Simulation summary

compound	symmetry	system	expt.	method	remark	VBM depth below vacuum [eV]
3R-MoS2	R3m	sheet, 2 layers	MoS2 (2H monolayer, P63/mmc): ionisation energy 6.02 eV (monolayer, UPS)	DFT-LDA	doubtful	5.6
PbHgTe2	R3m	sheet, 1 layer	-	PW91	doubtful	5.3
SnS2	-	neutral S-on-Sn antisite defect (S(Sn)) in a sheet, simulation box of 36 atoms	-	HSE06 hybrid DFT	-	7.1
TiBrCl	P4/nmm	(100) surface, 6.9 Å film	-	DFT (PBE)	-	4.1
rocksalt PbTe	-	(001) face, 6.4 Å thick	PbTe (Fm-3m): ionisation energy 5 eV (sum of gap and electron affinity)	TPSS	doubtful: the k-points may have missed a band edge, or a crossing of bands	4.4
Sn2S3Se	P21/m	2D sheet, 2 monolayers	-	rev-vdW-DF2	-	6.4
ZnPS3	C2/m	sheet, 1 layer	-	rev-vdW-DF2	-	6.0
SnGeO4	Cmmm	(010) face, 9.8 Å thick	-	DFT (PBEsol)	-	7.2
Pd2PtSeS5	-	sheet	-	DFT (PBE)	doubtful	6.3
Zr2Se3S	Cm	2D sheet, 2 monolayers	-	r2SCAN meta-GGA	doubtful	6.0
Sc2S3	C2/m	(010) face, 16.4 Å thick	-	DFT (PBEsol)	-	5.4
SnO	Pmn21	2D sheet, 1 monolayer	SnO (P4/nmm): ionisation energy 4.65 eV (film, p-type, measured in air, photoelectron spectroscopy in air)	DFT-LDA	-	5.7
CdHgTe2	P3m1	(11-20) face, 9.2 Å thick	-	B3LYP+D4	-	5.8
GeO2	-	(0001) film, about 10 Å thick	-	DFT-LDA	-	8.5
BN	Fmm2	2D sheet, 2 monolayers	-	r2SCAN meta-GGA	-	6.0
Al2AsN	Cm	(010) face, 8.9 Å thick	-	DFT (PBEsol)	-	4.5
bulk Janus 3R-MoSSe	-	2D sheet, 3 monolayers	-	r2SCAN+rVV10	doubtful	4.2
tetradymite-type Sb2SeTe2	R-3m	sheet, 2 layers	-	HSE06 hybrid DFT	-	4.9
InAlS2	-	2D sheet	-	DFT (PBE)	doubtful	6.6
KO3Br	R3m	(11-20) surface, 17.8 Å film	-	HSE06 hybrid DFT	doubtful: the run may have ended in a false, metastable or unconverged electronic or spin state	7.3
wulfenite (PbMoO4)	-	(001) face, 12.0 Å thick	-	B3LYP	-	8.0
GeSi2	P3m1	(11-20) face, 5.9 Å layer with hydrogen surface passivation	-	HSE06@PBE	-	5.2
cubic CdS	F-43m	(110) face, 8.3 Å thick	CdS (phase not stated): ionisation energy 6.7 eV (single crystal, (110) face, 1x1 surface)	PBE0@PBE	-	7.0
GaAlNAs	P3m1	(11-20) face, 5.3 Å thick	-	r2SCAN meta-GGA	-	5.2
Cs2PdF6	Fm-3m	(110) face, 9.5 Å thick	-	DFT (PBE)	-	7.1
cubic CsO4Cl	F-43m	(001) face, 16.2 Å thick	-	DFT (PBE)	-	7.0
ZrSiO4	I-4m2	(100) face, 7.4 Å thick	-	DFT (PBE)	-	5.9
TlF	-	2D sheet	-	HSE03	-	6.3
Si3GeSn2	Imm2	(010) face, 8.3 Å layer with hydrogen surface passivation	-	DFT (PBE)	-	4.4
α-GaGeTe	-	2D sheet, 1 monolayer	-	r2SCAN+D3(BJ)	-	5.2
In2SeS	Pm	2D sheet, 2 monolayers	-	HSE06 hybrid DFT	-	6.3
Al2AsBi	P3m1	(11-20) face, 6.4 Å thick	-	DFT (PBE)	-	4.7